Computed values

DFT-HSE06 run on Mg2 S4 Si1 [P3̄m1], uniaxial strain ∥ [112̄0]: -1% finished: electron band mass = 0.33 m0
DFT (LDA) run on Sc2FeAl4Ge2 [I4/mmm] finished: density of states within about 0.2 eV of the Fermi energy = 0.434 states/eV per atom
DFT (LDA) run on Co2 Ge2 Ni1 [P4/mbm], at 5 GPa finished: density of states within about 0.2 eV of the Fermi energy = 0.679 states/eV per atom
evGW@r²SCAN run on C₄H₄Cl₂ [P1̄] finished: calculated smallest direct gap = 6.350 eV
BEEF-vdW run on Co2 Sc2 Ta1 [Cmmm] (remark: doubtful: it includes the strain energy of another functional's geometry) finished: ΔEf = -0.13 eV atom⁻¹
EAM (force field) run on Mg1 Ni4 Ti1 [F4̄3m] finished: arithmetic mean of the Voigt and Reuss shear moduli = 52.62 GPa, Young's modulus (Voigt–Reuss–Hill average) = 138.6 GPa, elastic stiffness coefficient c11 = 181.1 GPa, elastic stiffness coefficient c12 = 99.03 GPa, elastic stiffness coefficient c44 = 62.17 GPa, isotropic Poisson ratio (VRH) = 0.317
DFT-PBEsol run on Au1 O2 Y1 [P6₃/mmc], uniaxial strain ∥ [112̄0]: -3% finished: c-axis lattice parameter = 12.06 Å, density ρ = 8.290 g/cm3, mean nearest-neighbour distance = 2.068 Å, shortest center-to-vertex distance in the Y coordination polyhedron = 2.246 Å, maximum distance from Y to its first-shell neighbors = 2.270 Å, average lateral strain = 0.756 %
LAK run on CrRh3 [Pm-3m], +1.2% uniaxial strain along [111] finished: net spin moment = 0.44 Bohr magnetons per atom
PET-OMat-S (machine-learned potential) run on Ga1 Ni1 Pt2 [P4/mmm] finished: elastic stiffness coefficient c44 = 79.50 GPa, isotropic Poisson ratio (VRH) = 0.338, vL (polycrystal) = 4.359 km/s, polycrystalline transverse sound velocity = 2.157 km/s, ΘD (elastic) = 298.5 K
rVV10 run on Pd3TaTeSe7 [Pm] finished: density of states within about 0.4 eV of the Fermi energy = 0.454 states/eV per atom
GW (G0W0 from r²SCAN) run on Ba2ZnS3 [Pnma], -0.8% biaxial strain in the (001) plane finished: calculated VBM–CBM gap = 3.27 eV; vs experiment: unstrained Ba2ZnS3 (Pnma): band gap 3.18 eV (powder, optical absorption spectrum)
r²SCAN+rVV10 run on As1 Sb1 Te3 [C2/m] (remark: doubtful: it includes the strain energy of another functional's geometry) finished: ΔEf = -0.05 eV atom⁻¹
revTPSS run on rock-salt YN [Fm-3m], -0.5% biaxial strain in the (111) plane finished: cell volume per atom = 14.6 Å^3/atom; vs experiment: unstrained YN (Fm-3m): volume 14.65 Å³/atom (diffraction)
HSE06+BSE run on O6 Th1 Ti1 Zr1 [Cm], +1.6% uniaxial deformation along [100], cell otherwise fixed (remark: doubtful) finished: Eb^exc of the direct-exciton ground state = 0.908 eV, optical gap (lowest bright exciton) = 4.196 eV, RI at 589 nm (incl. excitons) = 2.215
SevenNet-l3i5 (machine-learned potential) run on ZrCu8 [I4/mmm] finished: elastic stiffness coefficient c44 = 47.07 GPa, isotropic Poisson ratio (VRH) = 0.386, vL (polycrystal) = 4.256 km/s, polycrystalline transverse sound velocity = 1.837 km/s, ΘD (elastic) = 261.4 K
SevenNet-0 (machine-learned potential) run on Au1 Ge1 Sm1 [Cmc2₁], (0001) plane strained biaxially by -2% finished: cell volume per atom = 22.3 Å^3/atom
DFT-PBEsol run on BaZnBiSb [I4/mmm] finished: elastic stiffness coefficient c33 = 47.51 GPa, elastic stiffness coefficient c44 = 23.05 GPa, isotropic Poisson ratio (VRH) = 0.259, vL (polycrystal) = 3.087 km/s, polycrystalline transverse sound velocity = 1.762 km/s, ΘD (elastic) = 187.9 K
BLYP run on La2Pt [Pnma] finished: density of states within about 0.4 eV of the Fermi energy = 1.032 states/eV per atom
DFT-PBEsol run on wolframite-type gallium tantalate, under biaxial strain of +3% in the (001) plane, other dimensions fixed (remark: doubtful: two programs disagree under PBEsol) finished: strain energy = 26.87 meV atom⁻¹
mBEEF run on Ba2FeTaO6 [P4/mmm], P4/mmm order with 67% unlike pairs (remark: not the ground state; doubtful: it includes the strain energy of another functional's geometry) finished: ΔEf = -2.85 eV atom⁻¹
DFT-r2SCAN run on hexagonal Ge₂Bi₂Te₅ [P3̄m1], under biaxial strain of -2.4% in the (0001) plane, other dimensions fixed finished: calculated VBM–CBM gap = 0.45 eV
MS-B86bl run on Ge2 N1 Zr6 [P3̄1m], under biaxial strain of +2% in the (112̄0) plane, other dimensions fixed finished: density of states within about 0.2 eV of the Fermi energy = 0.857 states/eV per atom
HSE06+D3(BJ) run on C₆H₄S₄ [P2₁/c] finished: calculated smallest direct gap = 2.223 eV
DFT-r2SCAN run on C5 Ge7 Pb4 [Pm] finished: ΔEf = 0.62 eV atom⁻¹